First-principles data

Within r2SCAN, BiInO3 (space group Pna21) is found to have an electron mass (along b) of 0.81 m_e, an electron mass (along c) of 1.3 m_e and an electron mass (along a) of 2.2 m_e. Within GW (G0W0@HSE06), CaMgSi (space group Pnma) is found to have a calculated least direct gap of 0.59 eV, a quasiparticle weight at valence top of 0.75 and a quasiparticle weight at conduction bottom of 0.76. Experiment gives CaMgSi (Pnma) a band gap of 0.26 eV (photoemission). HfFe6Ge6 (space group P6/mmm) was studied in r2SCAN, where its interband ε2 (3 eV) equals 18 and its interband ε2 (5 eV) equals 13. Within r2SCAN, La2Pt4InSn (space group P-3m1) is found to have a calculated band gap with spin-orbit coupling of 0.00 eV. Within r2SCAN, La2Au3Zn4In (space group P-4m2) is found to have a states at the Fermi level per eV per atom of its element (La 5d) of 1.33, a states at the Fermi level per eV per atom of its element (La 4f) of 0.14, a states at the Fermi level per eV per atom of its element (Au 5d) of 0.084, a states at the Fermi level per eV per atom of its element (Zn 3d) of 0.010, a states at the Fermi level per eV per atom of its element (In 5s) of 0.056 and a states at the Fermi level per eV per atom of its element (In 5p) of 0.61. Within r2SCAN, Ce2Ru2Sn (space group Cmmm) is found to have a nearest neighbours (Ce–Ru) of 2.71 Å and a nearest neighbours (Ru–Sn) of 2.71 Å. Mn4Ga11 (space group P-1) was studied in r2SCAN, where its calculated band gap equals 0.00 eV. ZrCoGe (space group P4/nmm) was studied in r2SCAN, where its mean interband ε2 from 800 to 2500 nm equals 28.